First-principles data

SevenNet-l3i5+D3(BJ) (machine-learned potential) gives InAlO3 [Cm] an arithmetic mean of the Voigt and Reuss shear moduli of 60.69 GPa, a Hill Young's modulus EH of 154.4 GPa, a ν_VRH of 0.273, a longitudinal wave velocity of the polycrystalline aggregate of 5.870 km/s, a S-wave velocity of the polycrystalline material of 3.283 km/s and a Debye characteristic temperature from elastic data of 486.4 K.
r2SCAN gives ordered Sn₀.₂₅Ge₀.₇₅Te [C2/m, #12] a mass density of 6.270 g/cm^3, a ⟨dNN⟩ of 2.972 Å, a unit cell dimension a of 14.23 Å, a lattice parameter b of 4.293 Å, a unit-cell parameter c of 7.460 Å and a lattice angle β of the conventional cell of 100.2 degrees.
PBEsol predicts that Pb₂TiSnO₆ [P4/mmm, #123] (under an applied pressure of 12 GPa) has a computed band gap Eg of 2.44 eV.
PBEsol gives a sheet of MoTe2 (+0.75% uniaxial strain in its plane, at right angles to a shortest lattice vector) a work function of 4.54 eV.
bond-order (force field) gives GaAs (gallium(III) arsenide) (+3% shear, axes [110] and [001]) a lowest optical-branch frequency at the BZ center (negative for an imaginary mode) of 304.8 1/cm.
PBE gives ordered Sn₀.₁₂₅Ge₀.₁₂₅Si₀.₇₅ [P1, #1] (P1-ordered, unlike-pair fraction 56%) an energy relative to the Cm ordering of 1.446 meV atom⁻¹.
PBE predicts that VIr2NiSi4 [Pm] (on the lattice of TiIr2NiSi4) has a ⟨dNN⟩ of 2.362 Å and a mean distance between the vanadium site and the 15 closest atoms of 2.920 Å.
PBEsol predicts that TaMo [Pm3̄m, #221] has a formation energy from the elements of -0.19 eV/atom.
LDA predicts that hcp lanthanum metal (-1.2% uniaxial deformation along [112̄0]) has an average volume per atom of 35.1 Å3/atom. When unstrained La (Fm-3m) is measured, the volume is 37.13 Å³/atom (diffraction).
r²SCAN+rVV10 predicts that Sb₂O₅ (diantimony pentoxide) [P2₁/c, #14] has an average volume per atom of 11.3 Å3/atom. Measurements on Sb2O5 (C2/c) find a volume of 11.37 Å³/atom (diffraction).
PET-OMat-S (machine-learned potential) gives SiGe2N4 [P21/m] (at 4 GPa) an average volume per atom of 11.7 Å3/atom.
LDA predicts that D022 VNi₃ (under an applied pressure of 1.5 GPa) has a density of states within about 0.2 eV of the Fermi energy of 0.640 states/eV per atom and a Fermi-surface average of vF of 2.824 10⁵ m/s.